Computed values

Y2Ru3Au (No. 166) was studied in DFT-r2SCAN, where its enthalpy of formation equals -0.40 eV per atom.

Mg4WTe3O16 (No. 5) (biaxially strained by -3% in the (001) plane, cell otherwise fixed) was studied in RS-DDH, where its theoretical electronic band gap equals 5.30 eV.

InAl5As4Bi2 (No. 156) was studied in DFT-r2SCAN, where its electronic density of states near the Fermi level (within about 0.4 eV) equals 0.140 states/eV per atom, its G_H equals 27.98 GPa, its modulus of elasticity (Hill average) equals 72.43 GPa, its stiffness matrix element C11 equals 97.80 GPa, its stiffness matrix element C12 equals 39.04 GPa and its stiffness matrix element C13 equals 33.74 GPa.

Pd2Pt2Al (I4/mmm) (+3% uniaxial strain along [100]) was studied in DFT-HSE06, where its electronic density of states near the Fermi level (within about 0.2 eV) equals 0.453 states/eV per atom.

Within DFT-r2SCAN, Sn4Si2TeSe (No. 187) is found to have a ρ_calc of 6.113 g/cm³, an average nearest-neighbor distance of 2.851 Å, a lattice parameter a of 4.075 Å, a unit-cell edge length c of 13.93 Å and a mean distance between the silicon site and the 6 closest atoms of 2.770 Å.

Within PET-OMAD-S (machine-learned potential), Ag8Si (No. 139) is found to have a bulk modulus K of 115 GPa.

Within MS-B86bl, Ga4AlN2As3 (No. 160) (at 5 GPa) is found to have a theoretical electronic band gap of 0.00 eV.

MoPO5 (No. 15) (at 8 GPa) was studied in MACE-MPA-0 (machine-learned potential), where its V/N equals 11.5 Å³/atom. Experiment gives MoPO5 (Cc) at ambient pressure a volume of 12.23 Å³/atom (300 K, diffraction).

CoAu2Ga2 (No. 156) was studied in DFT-r2SCAN (remark: doubtful), where its enthalpy of formation equals -0.03 eV per atom.

rutile MgF2 (P42/mnm) was studied in DFT-r2SCAN, where its ε(0) equals 5.1. Measurements on MgF2 (P42/mnm) find a static permittivity of 5 (bulk value).

Within DFT-PBEsol, Cu5Ge (C2/m) is found to have an electronic density of states near the Fermi level (within about 0.2 eV) of 0.299 states/eV per atom.

A sheet of MoReSe4 (-0.5% uniaxial strain along a shortest lattice vector) was studied in DFT-PBEsol, where its electronic density of states near the Fermi level (within about 0.2 eV) equals 0.409 states/eV per atom, its strain-induced change in total energy equals 0.224 meV/atom and its uniaxial stress (tension positive) equals -0.523 N/m.